DFT results

PBEsol gives half-Heusler NiTiSi a lowest optical phonon at the zone centre (negative if imaginary) of 304.1 cm⁻¹ and a birefringence (extraordinary less ordinary index) of 0.000.

WC predicts that B2 AlCo (under biaxial strain of -0.5% in the (001) plane) has a density of states within about 0.2 eV of the Fermi level of 0.400 states/eV per atom and a mean Fermi velocity of 2.948 10⁵ m/s.

rev-vdW-DF2 gives B2NAs in P-4m2 (at 3 GPa) (remark: doubtful: the gap is so narrow that the bands may be crossed or inverted) a computed smallest direct gap of 0.079 eV.

PET-OMat-S (machine-learned potential) gives CdP2O6 in P-31m a shear modulus (Hill average) of 78.29 GPa, a Young's modulus (Hill average) of 201.5 GPa, an elastic constant C11 of 402.2 GPa, an elastic constant C12 of 133.0 GPa, an elastic constant C13 of 67.45 GPa and an elastic constant C33 of 193.0 GPa.

LAK predicts that Ag3Ti in I4/mmm (remark: doubtful: it includes the strain energy of another functional's geometry) has an energy of formation of 0.34 eV per atom.

PBEsol gives Heusler MgNi2In in Fm-3m a bulk modulus of 122 GPa.

PBEsol predicts that CuIrTa2 in I4/mmm has a lowest optical phonon at the zone centre (negative if imaginary) of 103.7 cm⁻¹, a resistivity from phonons at 300 K (in the basal plane) of 23.24 μΩ cm, a resistivity from phonons at 300 K (along c) of 22.52 μΩ cm, an electron-phonon coupling constant λ of 0.622 and an electrons' mean free path at 300 K of 4.506 nm.

As measured, LaCuO2 (R-3m) has a volume of 18.10 Å³/atom (diffraction). PET-OMat-S (machine-learned potential) predicts that delafossite LaCuO2 in R-3m has a volume of 18.3 Å³ per atom.

PBEsol predicts that fluorite-type In2Pt has a density of states within about 0.2 eV of the Fermi level of 0.379 states/eV per atom, a mean Fermi velocity of 11.33 10⁵ m/s, a Drude plasma energy (mean over directions) of 7.855 eV and a resistivity times mean free path, ρλ (mean over directions) of 9.363 10⁻¹⁶ Ω m².

PBE gives L12 Ga3Sc (under biaxial strain of -1.5% in the (111) plane) (remark: without LO-TO splitting) a top optical phonon of 251 cm⁻¹.

PBEsol gives Al2InP2As in P3m1 (using the InGa2P2As cell parameters) a mean distance to the nearest neighbour of 2.413 Å and a mean distance from the Al site to its 4 nearest neighbours of 2.427 Å.

TPSS gives B2 OsTi in Pm-3m a density of states within about 0.4 eV of the Fermi level of 0.213 states/eV per atom.

Experiment gives AlLaGe (I41md) a volume of 23.23 Å³/atom (diffraction). PET-OMat-S (machine-learned potential) predicts that AlLaGe in I4_1md has a volume of 23.7 Å³ per atom.

Stillinger-Weber (force field) predicts that Hg3CdS4 in P-43m has a volume of 25.1 Å³ per atom.

In the lab, AlSb (F-43m) at ambient pressure shows a band gap of 1.6 eV (300 K). PBEsol gives AlSb (at 2 GPa) a computed band gap of 1.08 eV.

PBEsol gives RhCu in P3m1 a resistivity times mean free path, ρλ (in the basal plane) of 6.498 10⁻¹⁶ Ω m² and a resistivity times mean free path, ρλ (along c) of 8.668 10⁻¹⁶ Ω m².

EAM (force field) predicts that TiMo2Pt in P42/mmc has an elastic constant C44 of 62.33 GPa, a Poisson's ratio (Hill average) of 0.334, a longitudinal speed of sound in a polycrystal of 5.345 km/s, a transverse speed of sound in a polycrystal of 2.669 km/s and an elastic Debye temperature of 351.1 K.

GFN1-xTB (tight binding) gives α-Ti in P6_3/mmc (at 10 GPa) (remark: without LO-TO splitting) a top optical phonon of 328 cm⁻¹.

Measurements on K2PtCl6 (Fm-3m) find a volume of 24.95 Å³/atom (8 K, diffraction). PBEsol gives antifluorite K2PtCl6 in Fm-3m a volume of 25.4 Å³ per atom.

PBEsol gives AlLiSi in P4/nmm a density of 1.968 g/cm³, a mean distance to the nearest neighbour of 2.579 Å, a lattice constant a of 3.976 Å, a lattice constant c of 6.619 Å and a mean distance from the Li site to its 13 nearest neighbours of 3.094 Å.

In experiments on ScPdSb (F-43m), the band gap is 0.23 eV. r2SCAN gives half-Heusler ScPdSb in F-43m a computed band gap of 0.35 eV.

PBE predicts that hcp Cd in P63/mmc has a mean Fermi velocity of 13.38 10⁵ m/s.

PBE+D3 gives B3 AlP (under biaxial strain of -1% in the (001) plane) a hole mass (harmonic mean over directions) of 0.354 m_e, an energy relative to the unstrained cell of 1.660 meV/atom and a mean in-plane stress, positive in tension of -1.306 GPa.

When unstrained CaSi2 (P-3m1) is measured, the volume is 22.25 Å³/atom (diffraction). PET-OMat-S (machine-learned potential) gives 3R-CaSi2 in R-3m (+1.2% uniaxial strain along [11-20]) a volume of 22.8 Å³ per atom.

r2SCAN gives Ni2Ta in I4/mmm a density of states within about 0.2 eV of the Fermi level of 0.391 states/eV per atom, a mean Fermi velocity of 4.538 10⁵ m/s, a Drude plasma energy (mean over directions) of 4.260 eV, a Drude plasma energy (in the basal plane) of 4.449 eV, a Drude plasma energy (along c) of 3.853 eV and a resistivity times mean free path, ρλ (mean over directions) of 13.51 10⁻¹⁶ Ω m².

PBE predicts that AlNb2C MAX phase has an energy of formation of -0.58 eV per atom.

PBEsol gives ThCr2Si2-type Cu2BaS2 (+3% biaxial strain in (001), no Poisson relaxation) an energy relative to the unstrained cell of 16.30 meV/atom and a mean in-plane stress, positive in tension of 4.560 GPa.

mBJ predicts that antifluorite Li2Te in Fm-3m has a hole mass (harmonic mean over directions) of 0.586 m_e.

In experiments on Y (α, P63/mmc) at ambient pressure, the Debye temperature is 258 K (from elastic constants, value at 0 K). PBEsol gives hcp Y (at 1 GPa) an elastic Debye temperature of 249.0 K.

PET-OMAD-S+D3(BJ) (machine-learned potential) gives Be4TeSe3 in P-43m an energy of mixing from BeTe and BeSe in the F-43m structure of 29.97 meV/atom.

PBEsol+D3 gives B2AlN3 in I-4m2 a hole mass (harmonic mean over directions) of 0.805 m_e.

In the lab, BaFCl (P4/nmm) at ambient pressure shows a volume of 23.25 Å³/atom (diffraction). PET-OMAD-S (machine-learned potential) gives zhangpeishanite (BaFCl) (at 1.5 GPa) a volume of 22.0 Å³ per atom.